Computed values

Calculations on the point defect Br_Se (site 1 of 2) in InGa₃Se₂S₂ in P3m1, #156 (dopant: Br, 12.5%) with r2SCAN0 yield a calculated widest band gap in the vicinity of the Fermi level of 1.110 eV and a calculated energy separation between the highest filled and lowest empty states of 0.000 eV.
Calculations on the neutral point defect V_Al in wurtzite AlAs in P6₃mc, #186 (cell size N_atoms = 36) with PBEsol yield a calculated widest band gap in the vicinity of the Fermi level of 1.496 eV and a calculated energy separation between the highest filled and lowest empty states of 0.000 eV. In the lab, undoped AlAs (cubic, F-43m) shows a band gap of 2.16 eV (indirect).
With r²SCAN, we obtain for the point defect C_N (next to 4 Sc and 2 Y) in Sc₄YN₅ in C2/m, #12 (dopant: C, 4%) a calculated widest band gap in the vicinity of the Fermi level of 0.260 eV and a calculated energy separation between the highest filled and lowest empty states of 0.000 eV.
With PBEsol0, we obtain for the point defect Ta_Zr (4-fold site) in Zr₃GeO₈ in I4̄2m, #121 (1 out of 6) a calculated widest band gap in the vicinity of the Fermi level of 4.100 eV, a calculated energy separation between the highest filled and lowest empty states of 1.864 eV, a total spin moment per cell of 1 μ_B and a largest single-site spin moment (m_max) of 0.683 μ_B.
Calculations on Sc₃AlN₄ in Pm3̄m, #221 with PBE yield a calculated widest band gap in the vicinity of the Fermi level of 0.449 eV and a calculated energy separation between the highest filled and lowest empty states of 0.449 eV.
Calculations on ScInSi2O7 in C2 with PBE yield a calculated widest band gap in the vicinity of the Fermi level of 3.477 eV and a calculated energy separation between the highest filled and lowest empty states of 3.477 eV.
Calculations on the point defect Br_S in a sheet of WS₂ (1 out of 24) with optB86b-vdW yield a calculated widest band gap in the vicinity of the Fermi level of 1.593 eV and a calculated energy separation between the highest filled and lowest empty states of 0.000 eV.
Calculations on the point defect Te_I in RbNaHI in P4mm, #99 (dopant: Te, 25%) with HSE06 yield a calculated widest band gap in the vicinity of the Fermi level of 3.366 eV, a calculated energy separation between the highest filled and lowest empty states of 0.000 eV, a total spin moment per cell of 1 μ_B and a largest single-site spin moment (m_max) of 0.451 μ_B.
With PBEsol, we obtain for the neutral point defect V_Li (site 2 of 2) in Föppl-structure LiO (cell size N_atoms = 32) a calculated widest band gap in the vicinity of the Fermi level of 2.103 eV and a calculated energy separation between the highest filled and lowest empty states of 0.000 eV. Experimentally, undoped LiO (P63/mmc) has an optical gap of 3.0 eV (powder, 295 K, UV/Vis diffuse reflectance).
Calculations on the point defect Br_S in W₂SSe₃ in P3m1, #156 (1 out of 4) with HSE06 yield a calculated widest band gap in the vicinity of the Fermi level of 0.666 eV, a calculated energy separation between the highest filled and lowest empty states of 0.000 eV, a total spin moment per cell of 1 μ_B and a largest single-site spin moment (m_max) of 0.299 μ_B.
With B3LYP, we obtain for P substituting for O (site 1 of 2) in NaO in P31m (1 in 18) a calculated widest band gap in the vicinity of the Fermi level of 1.492 eV, a calculated energy separation between the highest filled and lowest empty states of 0.000 eV, a total spin moment per cell of 1 μ_B and a largest single-site spin moment (m_max) of 0.300 μ_B.
With HSE06@PBE, we obtain for calcite-type MgCO₃ a calculated widest band gap in the vicinity of the Fermi level of 7.248 eV and a calculated energy separation between the highest filled and lowest empty states of 7.248 eV.
With LAK, we obtain for HfTi₃O₈ in Cmmm, #65 a calculated widest band gap in the vicinity of the Fermi level of 2.471 eV and a calculated energy separation between the highest filled and lowest empty states of 2.471 eV.
With TPSS, we obtain for the point defect Ca_Y in YSeH in P6̄m2, #187 (1 in every 8, with +0.5% equibiaxial strain parallel to (0001) in the ordered crystal's frame) a calculated widest band gap in the vicinity of the Fermi level of 1.766 eV and a calculated energy separation between the highest filled and lowest empty states of 0.000 eV.
Calculations on the neutral point defect V_O in ZnO in I4/mmm, #139 (32-atom supercell at -0.8% (001) epitaxial strain) with HSE06@PBE yield a calculated widest band gap in the vicinity of the Fermi level of 2.229 eV and a calculated energy separation between the highest filled and lowest empty states of 2.229 eV. Experimentally, undoped ZnO (hexagonal) has a band gap of 3.2 eV (300 K, direct).
Calculations on a neutral Sc vacancy (site 2 of 2) in Y2Sc3AlN6 in C2/m (36-atom cell) with PBE0 (remark: doubtful: the moment doesn't fit the electron count, so bands are partly filled on this k-mesh) yield a calculated widest band gap in the vicinity of the Fermi level of 0.968 eV, a calculated energy separation between the highest filled and lowest empty states of 0.000 eV, a total spin moment per cell of 1.5 μ_B and a largest single-site spin moment (m_max) of 0.311 μ_B.
Calculations on the neutral point defect Sb_Al (site 1 of 3) in In₂Al₃SbAs₄ in P1, #1 (cell size N_atoms = 30) with HSE06@PBE yield a calculated widest band gap in the vicinity of the Fermi level of 0.650 eV.
Calculations on LaY₂LuO₆ in Pm, #6 with HSE06+D3(BJ) yield a calculated widest band gap in the vicinity of the Fermi level of 5.510 eV and a calculated energy separation between the highest filled and lowest empty states of 5.510 eV.
With mBJ, we obtain for a vanadium substitutional on Si (site 1 of 2) in ZrSi₅N₈ in I4̄, #82 (1 out of 10) (remark: doubtful) a calculated widest band gap in the vicinity of the Fermi level of 1.186 eV.
Calculations on Cu₂GaBSe₄ in I4̄, #82 with PBE yield a calculated widest band gap in the vicinity of the Fermi level of 0.981 eV and a calculated energy separation between the highest filled and lowest empty states of 0.981 eV.
With LDA, we obtain for GeSi₉ in Cm, #8 (remark: doubtful: the k-points may have missed a band edge, or a crossing of bands) a calculated widest band gap in the vicinity of the Fermi level of 0.576 eV and a calculated energy separation between the highest filled and lowest empty states of 0.576 eV.
With LDA, we obtain for the point defect O_N (site 2 of 8) in Ge₂SiN₄ in Pm, #6 (dopant: O, 12.5%) a calculated widest band gap in the vicinity of the Fermi level of 1.604 eV and a calculated energy separation between the highest filled and lowest empty states of 0.000 eV.
Calculations on the neutral point defect V_O in LiCrO₂ in C2/m, #12 (cell size N_atoms = 32) with HSE06 yield a calculated widest band gap in the vicinity of the Fermi level of 2.752 eV, a calculated energy separation between the highest filled and lowest empty states of 2.752 eV, a total spin moment per cell of 0.000 μ_B and a largest single-site spin moment (m_max) of 3.192 μ_B.
Calculations on the point defect Zn_Ga (site 1 of 2) in InGaSe₂ in P3m1, #156 (1 out of 8) with r2SCAN0 yield a calculated widest band gap in the vicinity of the Fermi level of 1.058 eV and a calculated energy separation between the highest filled and lowest empty states of 0.000 eV.
With HSE06, we obtain for the neutral point defect V_Mg (next to 1 Se and 3 Te) in Mg₂SeTe in Pmn2₁, #31 (cell size N_atoms = 32) (remark: doubtful) a calculated widest band gap in the vicinity of the Fermi level of 1.377 eV.
Calculations on the neutral point defect V_H (site 2 of 2) in RbNaH₂O₂ in Pm, #6 (cell size N_atoms = 48) with r²SCAN (remark: doubtful) yield a calculated widest band gap in the vicinity of the Fermi level of 1.804 eV.
With PBE+D3(BJ), we obtain for Mo₂SSe₃ in P3̄m1, #164 a calculated widest band gap in the vicinity of the Fermi level of 0.437 eV and a calculated energy separation between the highest filled and lowest empty states of 0.437 eV.
With r²SCAN, we obtain for HfSnO₄ in Cmmm, #65 (-0.75% biaxial strain in the (001) plane, {001} in the parent tetragonal cell) a calculated widest band gap in the vicinity of the Fermi level of 3.051 eV and a calculated energy separation between the highest filled and lowest empty states of 3.051 eV.
Calculations on HfGeSi₂O₈ in C2, #5 with HSE06@PBE yield a calculated widest band gap in the vicinity of the Fermi level of 4.188 eV and a calculated energy separation between the highest filled and lowest empty states of 4.188 eV.
With BLYP, we obtain for the neutral point defect V_Cd in MgCdZnTe₃ in P3m1, #156 (cell size N_atoms = 24) (remark: doubtful: the moment doesn't fit the electron count, so bands are partly filled on this k-mesh) a calculated widest band gap in the vicinity of the Fermi level of 0.959 eV and a calculated energy separation between the highest filled and lowest empty states of 0.000 eV.
Calculations on the neutral point defect V_P in Al₂NP in R3m, #160 (cell size N_atoms = 28) with PBEsol yield a calculated widest band gap in the vicinity of the Fermi level of 0.286 eV and a calculated energy separation between the highest filled and lowest empty states of 0.000 eV.
Calculations on chalcopyrite MgSiN₂ in I4̄2d, #122 with HSE06@PBE yield a calculated widest band gap in the vicinity of the Fermi level of 4.789 eV and a calculated energy separation between the highest filled and lowest empty states of 4.789 eV. Measurements on MgSiN2 (wurtzite-type superstructure, orthorhombic, Pna21) find a band gap of 5.6 eV (powder, X-ray absorption and emission spectroscopy).